Calculated properties

| compound | symmetry | system | measured | functional | remark | result |
|---|---|---|---|---|---|---|
| zinc germanium phosphide (ZnGeP2) | C222 | - | ZnGeP2 (I-42d): volume 20.05 Å³/atom (diffraction) | vdW-DF3-opt2 | - | V/N 19.9 Å^3/atom |
| ordered AlP0.5Sb0.5 | R3m | at 2 GPa | - | PET-MAD-S 1.6+D3(BJ) (machine-learned potential) | - | V/N 23.7 Å^3/atom |
| AgCuTl2Te4 | I-4 | - | - | HSE | - | calculated bandgap 0.00 eV |
| Zn3BeO4 | I-42m | - | - | r2SCAN+D3(BJ) | - | ΔE_f -1.94 eV atom⁻¹ |
| W5TaTi2 | C2/m | - | - | GGA-PBEsol | - | average distance d_avg from W to the 8 nearest atoms 2.735 Å; average distance d_avg from Ta to the 8 nearest atoms 2.727 Å |
| CoCr2 | Fd-3m | -1.5% biaxial strain in the (111) plane, other dimensions held | - | MEAM (force field) | - | minimum optical phonon frequency ω_min at the Γ point (imaginary modes negative) 385.8 cm-1 |
| GaV4Ge | P4/mmm | +1% biaxial strain in the (001) plane | - | HSE | - | N(E) within ~0.2 eV of E_F 0.411 states/eV per atom; strain energy E_s 2.835 meV/atom; average of the two in-plane principal stresses (tension taken as positive) 3.397 GPa |
| PbHg2ZnTeS3 | Pmm2 | - | - | PBE0 | - | V/N 28.7 Å^3/atom |
| InWTiC | P-6m2 | - | - | r²SCAN | - | N(E) within ~0.2 eV of E_F 0.460 states/eV per atom |
| V2Ir3 | Immm | at 12 GPa | - | r2SCAN-L | - | V/N 13.5 Å^3/atom |
| Ga2Se2Te | R3m | - | - | rVV10 | - | N(E) within ~0.2 eV of E_F 0.343 states/eV per atom |
| MgPb5SSe5 | P2/m | +4.5% biaxial strain in the (001) plane, other dimensions held | - | GLLB-SC | - | calculated direct band gap 1.436 eV |
| Co4RhHf | F-43m | - | - | r2SCAN+rVV10 | - | N(E) within ~0.2 eV of E_F 0.864 states/eV per atom; degree of spin polarisation around E_F -54.78 %; highest spin magnetic moment among all atomic sites 1.825 Bohr magnetons |
| ZnNiLa2 | Amm2 | -1.5% biaxial strain in the (001) plane | - | PET-OMat-S (machine-learned potential) | - | minimum optical phonon frequency ω_min at the Γ point (imaginary modes negative) 51.22 cm-1 |
| YCaPS | R3m | - | - | HLE16 | - | conduction-band effective mass 0.45 mₑ |
| SnCuS3 | R-3 | - | - | HSE06+D3(BJ) | - | calculated bandgap 0.00 eV |
| Mn3ScHf2Ge3 | Amm2 | - | - | r²SCAN | - | V/N 16.8 Å^3/atom |
| ZnAgCuSiSe4 | I-4 | - | - | PET-OMat-S (machine-learned potential) | - | bulk modulus B 57 GPa |
| ordered Cd0.25Zn0.75Se0.75Te0.25 | P3m1 | - | - | mBJ | - | calculated direct band gap 1.706 eV |
| Pt3Al | P-6m2 | on the lattice of Au3Al | - | r2SCAN-L | - | N(E) within ~0.2 eV of E_F 0.580 states/eV per atom |
| niobium pentoxide (Nb2O5) | Ama2 | - | - | SevenNet-0 (machine-learned potential) | - | maximum phonon frequency at Γ (simulation cell) 1000 cm-1 |
| RhPtNi2Cu4 | Fmm2 | - | - | r²SCAN | - | N(E) within ~0.4 eV of E_F 0.818 states/eV per atom; degree of spin polarisation around E_F -44.18 %; maximum phonon frequency at Γ (simulation cell) 259.2 cm-1; highest spin magnetic moment among all atomic sites 0.713 Bohr magnetons; mixing enthalpy with respect to Pmm2 PtNiCu2 and Pmm2 RhNiCu2 0.509 meV/atom |
| magnesium bromide (MgBr2) | R-3m | - | - | optPBE-vdW | without LO-TO splitting | top zone-centre optical mode 291 cm-1 |
| Ruddlesden–Popper Ti2Sr3O7 | I4/mmm | - | - | RS-DDH | - | calculated direct band gap 4.138 eV |
| Sc6O | P-31m | at 2 GPa | - | GGA-PBEsol | - | minimum optical phonon frequency ω_min at the Γ point (imaginary modes negative) 155.8 cm-1 |
| ordered LiGa0.5Al0.5SeS | C2 | - | - | GGA-PBEsol | without LO-TO splitting | top zone-centre optical mode 438 cm-1 |
| GaNbO4 | I-4m2 | - | GaNbO4 (C2): volume 12.59 Å³/atom (diffraction) | SCAN+rVV10 | - | V/N 12.1 Å^3/atom |
| ordered Hg0.75Zn0.25Te | I-42m | - | - | r2SCAN+D3(BJ)+SOC | - | V/N 32.7 Å^3/atom |
| LuCuCd | P63/mmc | - | - | r²SCAN | - | minimum optical phonon frequency ω_min at the Γ point (imaginary modes negative) 67.91 cm-1 |
| TaTi3Ge2 | P-3m1 | - | - | WC | - | ΔE_f -0.55 eV atom⁻¹ |
| Cu4Si | Cmmm | - | - | r²SCAN | - | ΔE_f 0.05 eV atom⁻¹ |
| Hf2SnTiO8 | Cmm2 | - | - | GGA-PBEsol | - | minimum optical phonon frequency ω_min at the Γ point (imaginary modes negative) 87.07 cm-1; mean high-frequency relative permittivity 5.331; isotropically averaged refractive index n(λ → ∞) 2.309 |